Computed values

Task: estimate the HSE06 result for monoclinic PTO (C2/m).
Answer: volume per atom 14.3 Å³ per atom
As measured, PbTiO3 (P4mm) has a volume of 12.63 Å³/atom (diffraction).